Calculated properties

## cubic Cs₂LiSbI₆ [No. 225], +1.5% (001) biaxial strain, out-of-plane dimension fixed
PBEsol results
mean electron mass: 0.34 electron masses

## delta′-dititanium nitride
PET-OMat-S (machine-learned potential) results
volume: 12.8 Å³ per atom
measured: volume 12.58 Å³/atom (diffraction)

## orthorhombic PbGeSTe [No. 59], using the PbSnSTe cell parameters
PBE results
hole mass (harmonic mean over directions): 0.131 m_e

## SnGe3Se2S2 [Pm], -1.5% biaxial strain in the (001) plane
GLLB-SC results
hole mass (harmonic mean over directions): 0.375 m_e

## LiNaO [P4/nmm]
PBE0@PBE results
calculated band gap: 5.73 eV

## cubic SrSnO3 [Pm-3m], at 10 GPa
r2SCAN results
mean electron mass: 0.25 electron masses

## orthorhombic HfVO₄ [No. 65], ε_[100] = +0.8%, uniaxial
PBEsol results
density of states within about 0.2 eV of the Fermi level: 0.598 states/eV per atom
spin polarisation near the Fermi level: 100 %
largest spin moment on one atom: 1.020 μB
energy relative to the unstrained cell: 0.757 meV/atom
uniaxial stress, positive in tension: 2.722 GPa

## monoclinic Pb₃SnTi₂O₉ [No. 8], ε_[010] = -1%, uniaxial
LDA results
remark: doubtful: the cell may not be fully relaxed
mean electron mass: 1.20 electron masses

## hexagonal niobium arsenide (NbAs) [No. 194]
PBE results
density of states within about 0.2 eV of the Fermi level: 0.601 states/eV per atom

## epsilon-InSe [P-6m2], -1.6% biaxial strain in the (0001) plane
PBE+D3(BJ) results
calculated band gap: 0.57 eV
measured: unstrained InSe (P-6m2): band gap 1.31 eV (4 K, near-band-edge photoluminescence peak)

## monoclinic Sb₄FeAl₇O₁₈ [No. 3]
PBE+U results
volume: 12.3 Å³ per atom

## beta-Sn3N4 [P63/m]
PBEsol results
bulk modulus: 115 GPa
measured: Sn3N4 (γ, spinel, Fd-3m): bulk modulus 149 GPa (equation of state)

## orthorhombic TaWMo [No. 42]
MACE-MPA-0 (machine-learned potential) results
volume: 16.6 Å³ per atom

## rhombohedral TiVO₃ [No. 161]
SCAN results
largest spin moment on one atom: 2.079 μB

## tetragonal Pt₈Al₂Te [No. 123]
SevenNet-0 (machine-learned potential) results
energy of formation: -0.54 eV per atom

## GaAlAsSb [P3m1]
PET-OMAD-S (machine-learned potential) results
lowest optical phonon at the zone centre (negative if imaginary): 49.30 cm⁻¹

## cubic FeMo₇ [No. 229]
SevenNet-0 (machine-learned potential) results
lowest optical phonon at the zone centre (negative if imaginary): 71.81 cm⁻¹

## ferroelectric lithium niobate [No. 161], ε_[11̄00] = +0.5%, uniaxial
PET-MAD-S 1.6 (machine-learned potential) results
volume: 10.6 Å³ per atom
measured: unstrained LiNbO3 (R3c): volume 10.62 Å³/atom (diffraction)

## LaSi2NbO8 [I-4m2], on the lattice of YSi2NbO8
TASK results
calculated band gap: 3.03 eV

## orthorhombic InAlPAs [No. 25], under 1 GPa pressure
PBEsol results
volume: 23.7 Å³ per atom

## rhombohedral LaFe₃B₄O₁₂ [No. 155]
PBEsol results
remark: not the ground state; doubtful
mean electron mass: 7.02 electron masses

## BaPbHf2O6 [P4/mmm], -2.4% biaxial strain in the (001) plane, other dimensions held
r2SCAN+SOC results
hole mass (harmonic mean over directions): 0.520 m_e
energy relative to the unstrained cell: 24.24 meV/atom
mean in-plane stress, positive in tension: -12.05 GPa

## cubic TaCu [No. 221]
EAM (force field) results
elastic constant C11: 157.0 GPa
elastic constant C12: 160.9 GPa
elastic constant C44: 98.40 GPa

## antifluorite Mg2Ge [Fm-3m]
SevenNet-0 (machine-learned potential) results
volume: 22.0 Å³ per atom

## trigonal La₂ScIn₉ [No. 164]
PBEsol results
energy of formation: -0.46 eV per atom

## thallium bromide (TlBr), free-standing 2D crystal
PET-OMAD-S (machine-learned potential) results
lowest optical phonon at the zone centre (negative if imaginary): 21.08 cm⁻¹

## BaGa2As2 [P21/c], -4.5% biaxial strain in the (010) plane
PBEsol results
calculated band gap: 0.89 eV

## orthorhombic TaMnZn [No. 40]
PET-OMat-S (machine-learned potential) results
lowest optical phonon at the zone centre (negative if imaginary): 56.42 cm⁻¹

## monoclinic Ca₂VN₃ [No. 15]
PET-OMAD-S (machine-learned potential) results
volume: 13.7 Å³ per atom
measured: volume 14.09 Å³/atom (293 K, diffraction)

## hcp Hf [P63/mmc]
SevenNet-0 (machine-learned potential) results
remark: without LO-TO splitting
top optical phonon: 88 cm⁻¹

## rhombohedral ReSTe [No. 160]
r2SCAN+D3(BJ) results
energy of formation: -0.08 eV per atom

## tetragonal Fe₅Co₄Pd [No. 123], (001) plane strained biaxially by +1%
PBEsol results
strain normal to the (001) plane: -1.284 %